With HSE06, we obtain for RbKMgSnTe$_{4}$ (I222) an average volume per atom of 36.2 Å³/atom.
With PBEsol, we obtain for MgScCu2Ga2 (P-3m1) an average volume per atom of 15.7 Å³/atom.
Calculations on SrSiVBiO$_{8}$ (P3) with r²SCAN yield an average volume per atom of 13.3 Å³/atom.
Calculations on LiGaS2 (Cm) with LDA yield an average volume per atom of 17.1 Å³/atom. Measurements on LiGaS2 (Pna21) find a volume of 19.90 Å³/atom (diffraction).
With MACE-MPA-0 (machine-learned potential), we obtain for Ga6P2As3Sb (Cm) an average volume per atom of 23.7 Å³/atom.
With PBEsol, we obtain for Zr$_{2}$PtGe (P2$_{1}$/m) an average volume per atom of 18.9 Å³/atom.
Calculations on Lu3Ni2PdPb3 (P-62m) with r²SCAN yield an average volume per atom of 20.6 Å³/atom.
Calculations on CdPbHg2Zn2S6 (P1) with r²SCAN yield an average volume per atom of 22.0 Å³/atom.
Calculations on Ca3Co4Ga2 (C2/m) with PBEsol yield an average volume per atom of 18.1 Å³/atom.
With PBEsol, we obtain for Sb$_{5}$Se$_{8}$ (F$\bar{4}$3m) an average volume per atom of 30.8 Å³/atom.
Calculations on Au$_{4}$Cu$_{2}$Li$_{2}$Zn (C2/m) with r²SCAN+SOC yield an average volume per atom of 14.7 Å³/atom.
With EAM (force field), we obtain for Co$_{2}$PdNi$_{2}$ (I4/mmm) an average volume per atom of 11.9 Å³/atom.
Calculations on Hf2Ni4ZnIn (P-3m1) with PBEsol yield an average volume per atom of 14.7 Å³/atom.
With r²SCAN+D3(BJ), we obtain for ZrTiS$_{2}$Se$_{2}$ (Cm) an average volume per atom of 22.6 Å³/atom.
Calculations on Ga2TeSe2 (P1) with r²SCAN yield an average volume per atom of 27.6 Å³/atom. As measured, Ga2TeSe2 (I41md) has a volume of 28.26 Å³/atom (diffraction).
Calculations on Ca$_{2}$SF$_{2}$ (P$\bar{3}$m1) with r²SCAN+D3(BJ) yield an average volume per atom of 17.0 Å³/atom.
Calculations on orthorhombic CsO4I (Pnma) with PBEsol yield an average volume per atom of 21.1 Å³/atom. As measured, it has a volume of 21.20 Å³/atom (diffraction).
With MEAM (force field), we obtain for VPd (Pnma) an average volume per atom of 14.3 Å³/atom.
With PET-OMat-S (machine-learned potential), we obtain for Fe$_{4}$Pd$_{4}$Ni (I4/mmm) an average volume per atom of 13.5 Å³/atom.
With MACE-MPA-0 (machine-learned potential), we obtain for Fe$_{6}$Co$_{2}$N (I4/mmm) an average volume per atom of 11.0 Å³/atom.
Calculations on InAlSe$_{2}$ (C2/c) with r²SCAN yield an average volume per atom of 27.4 Å³/atom.
Calculations on scotlandite (lead sulfite) with r²SCAN yield an average volume per atom of 14.7 Å³/atom. Experimentally, it has a volume of 14.77 Å³/atom (diffraction).
With r²SCAN, we obtain for NaAgAlBS$_{4}$ (C2) an average volume per atom of 19.2 Å³/atom.
Calculations on Mn3Ga (P63/mmc) with MACE-MPA-0 (machine-learned potential) (remark: not the ground state) yield an average volume per atom of 12.5 Å³/atom.